Computed values

Calculations on ScLiK$_{2}$I$_{2}$Br$_{4}$ in I4/m, No. 87 (-1.5% biaxial strain in the (110) plane) with DFT-PBEsol (remark: without LO-TO splitting) yield a maximum zone-center phonon frequency (no LO-TO splitting) of 272 cm-1.

Calculations on NbSnAsO$_{6}$ in P312, No. 149 with HISS yield a mean atomic volume of 12 Å³/atom.

With DFT (LDA), we obtain for Sn$_{2}$Hg$_{2}$As$_{3}$Sb in C2, No. 5 a mean atomic volume of 29 Å³/atom.

With DFT-PBEsol, we obtain for Mg2ZnO3 in P-6m2 a mean atomic volume of 11 Å³/atom.

With DFT-PBEsol, we obtain for Ag$_{3}$SiF$_{7}$ in Cm, No. 8 (+4.5% biaxial strain in the (100) plane) a calculated bandgap energy of 1.3 eV.

With DFT-r2SCAN, we obtain for CdZn5S4Se2 in P3m1 (remark: without LO-TO splitting) a maximum zone-center phonon frequency (no LO-TO splitting) of 341 cm-1.

Calculations on TaGeSi in C2/c, No. 15 with mBEEF yield a DOS near E$_{F}$ (about ±0.2 eV) of 0.289 states/eV per atom.

With DFT-r2SCAN, we obtain for Ni$_{3}$MnCo$_{4}$B$_{4}$ in Amm2, No. 38 a calculated density of 8.049 g/cm^3, a mean nearest-neighbour (NN) spacing of 2.077 angstrom, a cell parameter a of 4.216 angstrom, a b lattice parameter of 7.093 angstrom, a unit-cell edge length c of 7.036 angstrom and an average distance from Ni to its 15 nearest neighbors of 2.464 angstrom.

With PET-MAD-S 1.6+D3(BJ) (machine-learned potential), we obtain for InS in Pnnm (+1.6% biaxial strain in the (001) plane, other dimensions held) a strain-induced change in total energy of 3.999 meV atom⁻¹ and an average in-plane normal stress (+ tensile, − compressive) of 1.593 GPa.

Calculations on SnGaZn$_{5}$ in P4/mmm, No. 123 with DFT-HSE06 yield a formation energy per atom of 0.1 eV atom⁻¹.

With DFT-PBEsol, we obtain for rock-salt NaCl in Fm-3m a mean atomic volume of 22 Å³/atom. When it is measured, the volume is 22.19 Å³/atom (diffraction).

With WC, we obtain for ZnCo$_{2}$V in P4/mmm, No. 123 (+3% shear strain between [110] and [001]) a DOS near E$_{F}$ (about ±0.2 eV) of 1.239 states/eV per atom and a ⟨v$_{F}$⟩ of 1.599 10⁵ m/s.

Calculations on TaYN$_{2}$ in R$\bar{3}$m, No. 166 with PET-OMAD-S (machine-learned potential) yield a single-crystal elastic constant C44 of 179.6 GPa, a polycrystalline Poisson's ratio ν (Hill average) of 0.255, an aggregate compressional wave velocity V$_{P}$ of 6.419 km s⁻¹, an isotropic aggregate V$_{S}$ of 3.681 km s⁻¹ and a Debye characteristic temperature from elastic data of 532.7 K.

Calculations on B2 CuPd in Pm$\bar{3}$m, No. 221 with sX-LDA yield a DOS near E$_{F}$ (about ±0.2 eV) of 0.151 states/eV per atom and a ⟨v$_{F}$⟩ of 13.27 10⁵ m/s.

With PET-OMAD-S (machine-learned potential), we obtain for In$_{4}$CdSb$_{4}$S in R3m, No. 160 a softest optical mode frequency at q = 0 (negative if unstable) of 24.28 cm-1, an average lattice thermal conductivity at 300 K of 3.804 W/mK, a lattice thermal conductivity perpendicular to the c axis at 300 K of 3.914 W/mK and a direction-averaged lattice contribution to the thermal conductivity at 300 K with every element isotopically pure of 3.818 W/mK.

Calculations on Pd2CuSn in I4/mmm (-4.5% biaxial strain in the (010) plane, other dimensions held) with DFT-r2SCAN yield a mean nearest-neighbour (NN) spacing of 2.661 angstrom, a shortest Pd–neighbor distance in the first coordination shell of 2.661 angstrom and a maximum first-shell bond length around palladium of 2.877 angstrom.